{"compound": "ZrSe3", "space_group": "P21/m", "system": "neutral Zr vacancy, 32-atom cell", "method": "r2SCAN+rVV10", "DOS within ~0.4 eV of EF [states/eV per atom]": 0.304}
{"compound": "Ti", "space_group": "Fm-3m", "system": "H_i^{0}, supercell of 36 atoms", "method": "PBE", "DOS within ~0.4 eV of EF [states/eV per atom]": 1.574}
{"compound": "HfTaC2", "space_group": "P-4m2", "method": "PBEsol", "DOS within ~0.4 eV of EF [states/eV per atom]": 0.334, "shear modulus (VRH average) [GPa]": 69.30, "polycrystalline Young's modulus (Hill) [GPa]": 186.7, "mixing energy relative to HfC and TaC in the F-43m structure [meV per atom]": -38.20, "experiment": "HfTaC2 (alloy, Fm-3m): Young's modulus 559.3 GPa"}
{"compound": "Hf4TiN5", "space_group": "I4/mmm", "method": "LDA", "DOS within ~0.4 eV of EF [states/eV per atom]": 0.332}
{"compound": "HfZrCN", "space_group": "R3m", "system": "v_Hf^{0}, supercell of 28 atoms", "method": "PBEsol", "DOS within ~0.4 eV of EF [states/eV per atom]": 0.175}
{"compound": "P4Te3", "space_group": "R-3m", "system": "neutral Te-on-P antisite (3-fold site), 28-atom cell", "method": "PBE+D3(BJ)", "DOS within ~0.4 eV of EF [states/eV per atom]": 0.318}
{"compound": "WVS2Se2", "space_group": "P3m1", "method": "rev-vdW-DF2", "DOS within ~0.4 eV of EF [states/eV per atom]": 0.323, "spin polarization around the Fermi energy [%]": -18.35, "largest local magnetic moment (spin contribution) [μB]": 0.711}
{"compound": "shandite-type Ni3Pb2Se2", "space_group": "R-3m", "system": "Ga_Pb (8-fold site), 25% Ga-doped", "method": "PBE", "remark": "doubtful", "DOS within ~0.4 eV of EF [states/eV per atom]": 0.565, "net magnetic moment of the simulation cell (spin only) [μB]": 0.016, "largest local magnetic moment (spin contribution) [μB]": 0.004}
{"compound": "TaNb2VO8", "space_group": "C222", "method": "PBE", "DOS within ~0.4 eV of EF [states/eV per atom]": 0.373, "spin polarization around the Fermi energy [%]": -18.73, "largest local magnetic moment (spin contribution) [μB]": 1.618}
{"compound": "Si3C", "space_group": "P3m1", "system": "v_Si^{0} (site 8 of 9), supercell of 36 atoms", "method": "r2SCAN", "DOS within ~0.4 eV of EF [states/eV per atom]": 0.140}
{"compound": "TaWS4", "space_group": "P-3m1", "method": "r2SCAN", "DOS within ~0.4 eV of EF [states/eV per atom]": 0.317}
{"compound": "NbWSi4", "space_group": "Cmmm", "system": "Nb_W^{0}, supercell of 36 atoms", "method": "r2SCAN", "DOS within ~0.4 eV of EF [states/eV per atom]": 0.248}
{"compound": "CaFe2PAs", "space_group": "I4mm", "system": "P_As^{0}, supercell of 25 atoms", "method": "r2SCAN", "DOS within ~0.4 eV of EF [states/eV per atom]": 0.476}
{"compound": "IrCuAl2", "space_group": "Pmmm", "system": "v_Cu^{0}, -3% biaxial strain in the (100) plane, 32-atom supercell", "method": "PBE", "DOS within ~0.4 eV of EF [states/eV per atom]": 0.339}
{"compound": "FeB-type TiSi", "system": "C_i^{0}, supercell of 32 atoms", "method": "PBE", "DOS within ~0.4 eV of EF [states/eV per atom]": 0.448}
{"compound": "C49 HfGe2", "method": "optB88-vdW", "DOS within ~0.4 eV of EF [states/eV per atom]": 0.273}